DFT results

[MACE-MPA-0 (machine-learned potential)] TiTaCo6 (space group P4/mmm): bulk modulus = 211 GPa
[PBEsol] tetragonal Ba2SrTi3O9 (space group P4mm, no. 99), biaxially strained by +2.4% in the (001) plane, cell otherwise fixed: mean distance to the nearest neighbour = 2.102 Å, shortest distance from O to its first shell of neighbours = 1.822 Å, longest distance from O to its first shell of neighbours = 2.021 Å
[PBE+D3(BJ)] trigonal Na2Ga2Se3Te (space group P3m1, no. 156): volume = 24.6 Å³ per atom
[PBE+D3(BJ)] triclinic AsPF10 (space group P-1, no. 2): density = 3.049 g/cm³, mean distance to the nearest neighbour = 1.688 Å, lattice constant a = 5.262 Å, lattice constant b = 5.376 Å, lattice constant c = 7.022 Å, mean distance from the As site to its 6 nearest neighbours = 1.805 Å
[PBE+D3(BJ)] trigonal HfSnS4 (space group P-3m1, no. 164), (0001)-plane biaxial strain: +2.4%: volume = 22.9 Å³ per atom
[revPBE] hexagonal Sb2Te (space group P-3m1), -0.5% biaxial strain in the (0001) plane (remark: doubtful): density of states within about 0.2 eV of the Fermi level = 0.090 states/eV per atom
[PET-OMat-S (machine-learned potential)] tetragonal Cd2LaTaN4 (space group I-4m2, no. 119), P = 6 GPa: volume = 13.9 Å³ per atom
[BLYP] B2 IrAl (space group Pm-3m): theoretical band gap = 0.00 eV
[LDA] CuPt-ordered InAlP2, (0001)-plane biaxial strain: -4.5%: volume = 21.2 Å³ per atom
[PBEsol] tetragonal MoWO6 (space group P4mm, no. 99), +3% uniaxial deformation along [100], cell otherwise fixed: energy relative to the unstrained cell = 11.54 meV/atom, uniaxial stress, positive in tension = 9.104 GPa
[MACE-MPA-0 (machine-learned potential)] monoclinic Zn2GeSiN4 (space group P2_1, no. 4): volume = 11.2 Å³ per atom
[SevenNet-0 (machine-learned potential)] ScSbSeTe2, free-standing 2D crystal, +2% equibiaxial in-plane strain: energy relative to the unstrained cell = 4.197 meV/atom, mean in-plane stress, positive in tension = 1.079 N/m
[PBE+D3(BJ)] WReSe4 (space group P-6m2): formation energy = -0.32 eV per atom
[PBE] tetragonal Cu2ZnSnS4 (space group I-4, no. 82), +4.5% uniaxial deformation along [100], cell otherwise fixed: energy relative to the unstrained cell = 10.84 meV/atom, uniaxial stress, positive in tension = 3.827 GPa
[r²SCAN] triclinic Sr6V5O15 (space group P1, no. 1): largest spin moment on one atom = 1.480 μB
[PBE+U] MnTlOF3 (space group P21): lattice constant a = 5.752 Å, lattice constant b = 5.025 Å, lattice constant c = 6.454 Å, β of the conventional cell = 105.6 °
[MACE-MPA-0 (machine-learned potential)] MoSe2, free-standing 2D crystal: mean in-plane Young's modulus of the sheet = 99.15 N/m
[RPBE] rhombohedral AgCrSeTe (space group R3m, no. 160): theoretical band gap = 0.00 eV
[PBE+D3(BJ)] orthorhombic AgAlTe2 (space group Amm2, no. 38), P = 1 GPa: density of states within about 0.2 eV of the Fermi level = 0.241 states/eV per atom, mean Fermi velocity = 8.990 10⁵ m/s
[WC] monoclinic Ge2SSe (space group Cc, no. 9) (remark: doubtful: it includes the strain energy of another functional's geometry): energy relative to the Pmn21 order = -0.465 meV/atom
[r²SCAN] LiH (space group Fm-3m), +5.4% shear strain between [110] and [001]: theoretical smallest direct gap = 3.629 eV
[LDA] VCo2NiSi2 (space group Pmc21), +2.4% biaxial strain in the (001) plane: theoretical band gap = 0.00 eV
[MEAM (force field)] tetragonal MnFeNi6 (space group P4/mmm, no. 123), +1.6% uniaxial deformation along [001], cell otherwise fixed: energy relative to the unstrained cell = 2.299 meV/atom, uniaxial stress, positive in tension = 4.028 GPa
[PBEsol] CuCoNi2Al4 (space group Pmmm): lattice constant a = 2.862 Å, lattice constant b = 5.745 Å, lattice constant c = 5.782 Å, density = 6.075 g/cm³, mean distance to the nearest neighbour = 2.474 Å, shortest distance from Cu to its first shell of neighbours = 2.523 Å
[PBE] tetragonal La3Cr3Bi4 (space group I-4, no. 82): net magnetic moment = 0.99 μB per atom
[PBEsol] tetragonal Zn4GeSiO8 (space group I-4, no. 82), uniaxial strain ∥ [001]: -0.75%: lattice constant a = 7.099 Å, lattice constant c = 6.482 Å, density = 4.984 g/cm³, mean distance to the nearest neighbour = 1.776 Å, shortest distance from O to its first shell of neighbours = 1.650 Å, longest distance from O to its first shell of neighbours = 1.956 Å
[r²SCAN] hexagonal LiCuSi (space group P-62m, no. 189) (remark: doubtful: it includes the strain energy of another functional's geometry): formation energy = -0.08 eV per atom
[PBEsol] tetragonal ZnSnAs2 (space group P-4m2, no. 115): volume = 25.1 Å³ per atom [experimental value: ZnSnAs2 (I-42d): volume 25.04 Å³/atom (diffraction)]
[LDA] α-Ti: volume = 16.1 Å³ per atom [experimental value: volume 17.66 Å³/atom (diffraction)]
[PBE+D3(BJ)] trigonal Hf3S2Se3Te (space group P3m1, no. 156), (0001)-plane biaxial strain: +2.4%: volume = 24.8 Å³ per atom
[PBE] rock-salt GaP (remark: doubtful: it includes the strain energy of another functional's geometry): energy relative to the wurtzite structure = 397.6 meV/atom
[SevenNet-l3i5 (machine-learned potential)] Ca2TiSnO6 (space group P4/mmm): formation energy = -2.57 eV per atom